Calculated properties

| Crystal | Symmetry | Case | measured | Theory | Remark | Result |
|---|---|---|---|---|---|---|
| α-indium(III) telluride | - | - | In2Te3 (sphalerite, high-temperature, F-43m): band gap = 1.0 eV (298 K, approximate) | rVV10 | - | calculated VBM–CBM gap 0.00 eV |
| Al4B3N6P | R3m | - | - | PET-OMat-S (machine-learned potential) | - | volume per atom 9.5 Å3/atom |
| cesium calcium iodide | Cmcm, no. 63 | - | - | PBEsol | - | m_e* 0.63 m0 |
| Sr2CuCrO3S | Pmmn, no. 59 | ferromagnetic alignment | - | HSE06 | - | maximum spin magnetic moment on a single atom 2.766 Bohr magnetons |
| VAu5Ag2 | I4/mmm, no. 139 | - | - | HSE06 | - | net spin moment 0.32 μ_B/atom |
| α-ThSi2-type calcium disilicide | - | - | - | LDA | - | density of states within about 0.2 eV of the Fermi energy 0.258 states/eV per atom |
| AlBN2 | P3m1, no. 156 | - | - | r2SCAN+rVV10 | - | cell parameter a 2.859 angstrom; cell parameter along the c axis 20.74 angstrom; mass density 2.232 g cm⁻³; mean NN distance 1.651 angstrom |
| sodium hexafluorochromate(III) | P-31c, no. 163 | - | Na3CrF6 (P21/c): volume = 12.39 Å³/atom (diffraction) | PBEsol | - | volume per atom 13.6 Å3/atom |
| germanium diselenide | I-42d, no. 122 | at a pressure of 2 GPa | - | LDA | doubtful: it relaxed to a cell whose proportions differ from the given one's by over 8% | m_e* 0.35 m0 |
| IrInF6 | R-3m, no. 166 | - | - | SevenNet-l3i5 (machine-learned potential) | - | volume per atom 19.4 Å3/atom |
| Y3ZrRh4 | P4/mmm, no. 123 | - | - | PBEsol | - | ΔE_f -0.80 eV/atom |
| LaNiO3 | Imma, no. 74 | -4.5% (001) biaxial strain | unstrained LaNiO3 (rhombohedral, R-3c): density = 7.219 g/cm³ | r2SCAN | - | cell parameter a 5.137 angstrom; cell length b 7.237 angstrom; cell parameter along the c axis 5.702 angstrom; mass density 7.696 g cm⁻³; mean NN distance 1.999 angstrom; d_min(Ni–first shell) 1.849 angstrom |
| Sr4Bi2Se | I4/mmm | - | - | PBEsol+D3 | doubtful: it includes the strain energy of another functional's geometry | ΔE_f -1.22 eV/atom |
| MoPSb | Cmc21, no. 36 | -0.8% (100) biaxial strain | - | MACE-MPA-0 (machine-learned potential) | - | volume per atom 17.5 Å3/atom |
| C10CdMn2O10 | P-1, no. 2 | - | - | vdW-DF-C09 | - | volume per atom 13.8 Å3/atom |
| CoPt3 | Cmmm, no. 65 | - | - | PET-OMat-S (machine-learned potential) | - | ΔE_f -0.05 eV/atom |
| Nb2WReS8 | Amm2 | - | - | r2SCAN+rVV10 | - | density of states within about 0.4 eV of the Fermi energy 0.330 states/eV per atom; energy per atom referenced to the Pmm2-ordered phase with 0% unlike pairs -64.85 meV atom⁻¹ |
| Y3C2 | R-3m, no. 166 | at the lattice parameters of Y3O2 | - | HSE06 | - | calculated VBM–CBM gap 0.00 eV |
| Cd4Mg3S2Se5 | R3m, no. 160 | - | - | HSE06 | - | calculated direct band gap 1.277 eV |
| C7H5Br2NO2 | P-1, no. 2 | - | a = 4.259, b = 8.674, c = 12.083 Å (single crystal, 293 K, single-crystal X-ray diffraction, on the paper's own axes) | r2SCAN+D3(BJ) | - | cell parameter a 4.284 angstrom; cell length b 8.678 angstrom; cell parameter along the c axis 11.73 angstrom; mass density 2.393 g cm⁻³; mean NN distance 1.238 angstrom; d_min(Br–first shell) 1.892 angstrom |
| C4Cl3CoO4Si | R3, no. 146 | at a pressure of 1.5 GPa | - | HSE06+D3 | - | m_e* 4.43 m0 |
| Cd5PbS3Se3 | P3m1 | on the lattice of Cd5HgS3Se3 | - | PBEsol | - | calculated VBM–CBM gap 0.93 eV |
| CaSn2S3 | P-3m1, no. 164 | - | - | LDA | - | C33 100.2 GPa; C44 54.42 GPa; Voigt-Reuss-Hill Poisson ratio ν_VRH 0.272; longitudinal wave speed c_L in a polycrystal 5.028 km/s; v_t (polycrystal) 2.815 km/s; Θ_D (elastic) 328.3 K |
| Fr2NiH4 | I4/mmm, no. 139 | - | - | PBEsol | - | lowest zone-center optical phonon frequency (negative if imaginary) 25.44 cm-1 |
| LiGa6Al | P4/mmm, no. 123 | at a pressure of 10 GPa | - | M06-SX | - | calculated VBM–CBM gap 0.00 eV |
| MnAgTl2Te4 | I-42m | - | - | HSE06 | - | volume per atom 36.3 Å3/atom |
| Hf2TaV3C4 | P-3m1, no. 164 | - | - | MACE-MPA-0 (machine-learned potential) | - | lowest zone-center optical phonon frequency (negative if imaginary) -63.16 cm-1 |
| CdZn3GeO6 | R3m, no. 160 | - | - | GW (G₀W₀@HSE06) | - | calculated direct band gap 1.633 eV |
| L12 TiPt3 | Pm-3m | -3% uniaxial strain along [110], other dimensions held | - | MEAM (force field) | - | total energy per atom referenced to zero strain 17.87 meV atom⁻¹; applied uniaxial stress (σ > 0 for tension) -13.15 GPa |
| Zn2WO4 | C2/c, no. 15 | - | - | HSE06 | - | ΔE_f -1.62 eV/atom |
| CoCrCl6 | R-3, no. 148 | - | - | LDA | - | calculated VBM–CBM gap 0.00 eV |
| Ba4PtAu | C2/m, no. 12 | - | - | PET-OMat-S (machine-learned potential) | - | ΔE_f -0.58 eV/atom |